[vdW-DF-C09] GaInNSb in #160, (11-20)-oriented surface, film 5.8 angstroms in thickness (remark: doubtful): workfunction = 4.59 eV
[rVV10] NbSbSe4 in #10, two-dimensional crystal, 1 monolayer: workfunction = 5.36 eV
[DFT (PBEsol)] Ni2Pt in #71, (001)-oriented surface, film 11.6 angstroms in thickness: workfunction = 4.66 eV
[PW91] As2MoNb in #11, (010)-oriented surface, film 6.9 angstroms in thickness: workfunction = 4.33 eV
[rev-vdW-DF2] GeMoSi in #107, (110)-oriented surface, film 11.5 angstroms in thickness: workfunction = 4.49 eV
[DFT (PBE)] AuCuInSb in #156, (11-20)-oriented surface, film 6.5 angstroms in thickness: workfunction = 4.56 eV
[DFT-LDA] FeMn in #123, (110)-oriented surface, film 5.1 angstroms in thickness (remark: doubtful): workfunction = 4.48 eV
[DFT (PBE)] ordered Hf0.5Ti0.5Si2 in #38, (010)-oriented surface, film 3.6 angstroms in thickness: workfunction = 4.58 eV
[DFT-LDA] S2Ta, indium dopant on a tantalum site in a sheet, 25% In substitution (remark: doubtful: differences from other cells or methods may come from unequal k-meshes, smearings or other settings): workfunction = 5.44 eV
[HSEsol] B2 GaIr, (110)-oriented surface, film 4.3 angstroms in thickness: workfunction = 5.23 eV
[r2SCAN meta-GGA] HfGa2-type Al2Ti, (001)-oriented surface, film 6.0 angstroms in thickness: workfunction = 4.35 eV
[r2SCAN meta-GGA] Ge2MoSi4W2 in #42, (100)-oriented surface, film 9.2 angstroms in thickness: workfunction = 4.30 eV
[r2SCAN+D3(BJ)] Au in Fm-3m, (111) surface, 11.8 Å film: workfunction = 5.22 eV; vs experiment: work function = 5.31 eV ((111) face)
[r2SCAN meta-GGA] HfN3NbZr in #44, (010)-oriented surface, film 4.5 angstroms in thickness: workfunction = 2.56 eV
[BLYP] CaLa5 in #12, (010)-oriented surface, film 7.5 angstroms in thickness: workfunction = 2.49 eV
[DFT-LDA] Fe2CoNi in P4/mmm, (110) surface, 8.1 Å film (remark: doubtful: the cells may differ in a second way, such as a distortion that only some of them made, so their differences needn't come from the stated change): workfunction = 5.15 eV